Computed values

Q: What does MACE-MPA-0 (machine-learned potential) give for InAlO3 (space group R3, rhombohedral) (under biaxial strain of -0.5% in the (0001) plane)?
A: The volume per atom is 11.5 Å³/atom.

Task: estimate the PBEsol result for ordered AlAs0.5Sb0.5 (space group Pmn2_1, orthorhombic) (-1.5% [010] uniaxial strain) (remark: doubtful).
Answer: low-frequency dielectric constant 12.8

Q: What does PET-OMAD-S (machine-learned potential) give for PdNiSi2 (space group P2_1, monoclinic) (under biaxial strain of +0.5% in the (010) plane)?
A: The volume per atom is 12.7 Å³/atom.

Q: What does PBE0@PBE give for ordered Sn0.5Ge0.5O2 (space group Pmn2_1, orthorhombic) (+1% [100] uniaxial strain)?
A: The calculated E_gap is 3.44 eV.

Q: What does PBEsol give for inverse Heusler Fe2NiSi (at p = 10 GPa)?
A: The magnetization M is 1.07 μB/atom.
When Fe2NiSi (inverse Heusler, Hg2CuTi type, F-43m) at ambient pressure is measured, the saturation moment per atom is 1.025 μB (SQUID magnetometry).

Q: What does HSEsol give for a 2D sheet of GeSn2S3Se3 (remark: doubtful)?
A: The E_vac − E_CBM is 5.41 eV.

Task: estimate the RPBE result for Y2MnCoPb2 (space group P-4m2, tetragonal).
Answer: DOS(E_F) 0.730 states/eV per atom, degree of spin polarisation around E_F -6.53 % and largest single-site spin moment (m_max) 3.640 μ_B

Task: estimate the PBE result for ScInAlN3 (space group P3m1, trigonal) (remark: without LO-TO splitting).
Answer: highest phonon wavenumber at q = 0 (without LO–TO splitting) 646 1/cm